HSE06 run on NiCu2Sn (space group Amm2), on the lattice of AgCu2Sn finished: density of states within about 0.2 eV of the Fermi level = 0.374 states/eV per atom
PET-OMat-S+D3(BJ) (machine-learned potential) run on In3Al2P2As3 (space group R3m), -1% equibiaxial strain in (0001) finished: lowest optical phonon at the zone centre (negative if imaginary) = 31.54 cm⁻¹
PBEsol run on Sr2AuSb (space group I4/mmm) finished: volume = 29.4 Å³ per atom
PET-OMAD-S (machine-learned potential) run on TiNiCuAl (space group F-43m) finished: longitudinal speed of sound in a polycrystal = 5.980 km/s, transverse speed of sound in a polycrystal = 3.059 km/s, elastic Debye temperature = 436.6 K
r2SCAN+D4 run on Mg2Cd2Zn2SO5 (space group C2) (remark: doubtful) finished: mean electronic relative permittivity = 4.521, long-wavelength refractive index (mean over directions) = 2.126
r2SCAN+rVV10 run on Pb3SnS4 (space group Amm2), +1.6% equibiaxial strain in (001) finished: calculated band gap = 1.27 eV
LDA run on Ga3Al2BP6 (space group P3m1), same cell size and shape as Ga3Al2BAs6 finished: calculated band gap = 0.59 eV
PBEsol run on CaHgI2 (space group R-3m), +4.5% biaxial strain in the (11-20) plane (remark: without LO-TO splitting) finished: highest zone-center phonon frequency = 209 cm⁻¹
MVS run on K5AuO2S (space group P4/mmm) finished: mean electron effective mass = 0.93 electron masses
PET-OMAD-S (machine-learned potential) run on RbRhSe2 (space group R3m) finished: lowest optical phonon at the zone centre (negative if imaginary) = 72.70 cm⁻¹, mean lattice thermal conductivity at 300 K = 3.989 W/(m K), lattice thermal conductivity across the c axis at 300 K = 5.181 W/(m K), lattice thermal conductivity along the c axis at 300 K = 1.605 W/(m K), mean lattice thermal conductivity at 300 K with a single isotope of each element = 4.043 W/(m K)
PBEsol run on Au4In3 (space group I4/mmm) finished: density of states within about 0.2 eV of the Fermi level = 0.282 states/eV per atom
HSE06 run on LuAuO2 (space group P63/mmc), on the lattice of ScAuO2 finished: calculated smallest direct gap = 3.045 eV
optB88-vdW run on Ba2RuAlO6 (space group Fm-3m) (remark: not the ground state) finished: formation energy = -2.76 eV per atom
r²SCAN run on LaGa6Si (space group P4/mmm) finished: calculated band gap = 0.00 eV
PBEsol run on sellaite (MgF2) finished: volume = 10.9 Å³ per atom [lab value: volume 10.87 Å³/atom (diffraction)]
HSE06 run on LaRuRh2B (space group P4/mmm) finished: calculated band gap = 0.00 eV